First-principles data

Calculations on Sr3CaO4 (Pm-3m) with r²SCAN, of the electrons alone, at long wavelengths yield a birefringence of 0.000 and a refractive index of 1.878.
Calculations on Ag$_{2}$SnSeS$_{2}$ (#36) with r²SCAN, of the electrons alone, at long wavelengths yield a birefringence of 0.286 and a refractive index of 2.944.
Calculations on BaAu$_{2}$SiSe$_{4}$ (#23) with r²SCAN, of the electrons alone, at long wavelengths yield a birefringence of 0.296 and a refractive index of 2.613.
Calculations on InSbTe$_{3}$ (#160) with r²SCAN, of the electrons alone, at long wavelengths yield a birefringence of 0.478 and a refractive index of 4.047.
With r²SCAN, of the electrons alone, at long wavelengths, we obtain for Cu2ZnGeTe2S2 (C2) a birefringence of 0.337 and a refractive index of 3.434.
Calculations on Li$_{2}$ZrTeO$_{6}$ (#146) with HSE06, of the electrons alone, at long wavelengths yield a birefringence of 0.036 and a refractive index of 1.936.
With HSE06, of the electrons alone, at long wavelengths, we obtain for ordered Mg$_{0.5}$Zn$_{0.5}$O (#156) a birefringence of 0.001 and a refractive index of 1.787.
Calculations on double perovskite Ba$_{2}$InSbO$_{6}$ with r²SCANh, of the electrons alone, at long wavelengths yield a birefringence of 0.000 and a refractive index of 2.009.
With HSE06, of the electrons alone, at long wavelengths, we obtain for BaGa2Sb2O7 (R32) a birefringence of 0.118 and a refractive index of 1.788.
Calculations on Na$_{2}$CoGeO$_{4}$ (#7) with HSE06, on the structure from r²SCAN+U, of the electrons alone, at long wavelengths yield a birefringence of 0.024 and a refractive index of 1.677.
Calculations on BaGe$_{2}$O$_{5}$ (#64) with r²SCANh, of the electrons alone, at long wavelengths yield a birefringence of 0.079 and a refractive index of 1.902.
With r²SCAN, of the electrons alone, at long wavelengths, we obtain for Mg$_{3}$V$_{2}$O$_{8}$ (#64) a birefringence of 0.027 and a refractive index of 1.886.
Calculations on β-CuB4O7 with HSE06, on the structure from r²SCAN+U, of the electrons alone, at long wavelengths yield a birefringence of 0.088 and a refractive index of 1.798.
Calculations on BaSi(PO$_{4}$)$_{2}$ (#12) with r²SCAN0, of the electrons alone, at long wavelengths yield a birefringence of 0.024 and a refractive index of 1.609.
Calculations on CaAl$_{4}$O$_{7}$ (#15) with r²SCAN0, of the electrons alone, at long wavelengths yield a birefringence of 0.031 and a refractive index of 1.592. When it is measured, the size of the birefringence is 0.035 (monoclinic, single crystal, at 589 nm) and the refractive index is 1.64 (single crystal, approximate, 0.4% Nd).
With r²SCAN, of the electrons alone, at long wavelengths, we obtain for Hg$_{3}$BeTe$_{4}$ (#215) a birefringence of 0.000 and a refractive index of 3.402.
With r²SCAN, of the electrons alone, at long wavelengths, we obtain for GaAl2N3 (Cmc21) a birefringence of 0.038 and a refractive index of 2.137. Experiment gives GaAl2N3 (alloy, P63mc) a refractive index of 2.174 (film, in the basal plane, prism coupling at 632.8 nm).
Calculations on Bi12SiO20 (I23) with HSE06, of the electrons alone, at long wavelengths yield a birefringence of 0.000 and a refractive index of 2.288. When Bi12SiO20 (I23) is measured, the refractive index is 2.54.
Calculations on ZnAlSbTe (#160) with r²SCANh, of the electrons alone, at long wavelengths yield a birefringence of 0.028 and a refractive index of 2.925.
Calculations on γ-CuMoO$_{4}$ (#2) with HSE06, on the structure from r²SCAN+U, of the electrons alone, at long wavelengths yield a birefringence of 0.311 and a refractive index of 2.096.
With r²SCANh, of the electrons alone, at long wavelengths, we obtain for GaAl$_{2}$P$_{3}$ (#9) a birefringence of 0.003 and a refractive index of 2.767.
With r²SCANh, of the electrons alone, at long wavelengths, we obtain for In2Ge2O7 (Fd-3m) a birefringence of 0.000 and a refractive index of 2.015.
Calculations on X2-Sc$_{2}$SiO$_{5}$ (#15) with r²SCAN, of the electrons alone, at long wavelengths yield a birefringence of 0.030 and a refractive index of 1.903. Experiment gives it a refractive index of 1.82 (monoclinic C2/c, single crystal, least principal value).
Calculations on CaHfBr$_{6}$ (#148) with PBE0, of the electrons alone, at long wavelengths yield a birefringence of 0.022 and a refractive index of 1.858.
With r²SCANh, of the electrons alone, at long wavelengths, we obtain for Li$_{7}$TaO$_{6}$ (#146) a birefringence of 0.036 and a refractive index of 1.772.
With HSEsol, of the electrons alone, at long wavelengths, we obtain for Cu2Ga2Te3S (C2) a birefringence of 0.029 and a refractive index of 2.991.
With r²SCANh, of the electrons alone, at long wavelengths, we obtain for La3AlO6 (Cmc21) a birefringence of 0.016 and a refractive index of 1.921.
Calculations on PbCuAsO$_{4}$ (#2) with r²SCANh, of the electrons alone, at long wavelengths yield a birefringence of 0.084 and a refractive index of 1.993.
With r²SCAN, of the electrons alone, at long wavelengths, we obtain for Mg$_{2}$CdS$_{3}$ (#43) a birefringence of 0.003 and a refractive index of 2.061.
Calculations on SrGa$_{4}$O$_{7}$ (#15) with r²SCAN0, of the electrons alone, at long wavelengths yield a birefringence of 0.033 and a refractive index of 1.691.
Calculations on TaSbO$_{4}$ (#52) with r²SCANh, of the electrons alone, at long wavelengths yield a birefringence of 0.106 and a refractive index of 2.233. As measured, TaSbO4 (stibiotantalite, Pna21) has a size of the birefringence of 0.08 (single crystal, at 589 nm) and a refractive index of 2.46 (single crystal, at 589 nm, greatest principal value).
Calculations on Na2O (Fm-3m) with r²SCANh, of the electrons alone, at long wavelengths yield a birefringence of 0.000 and a refractive index of 1.642.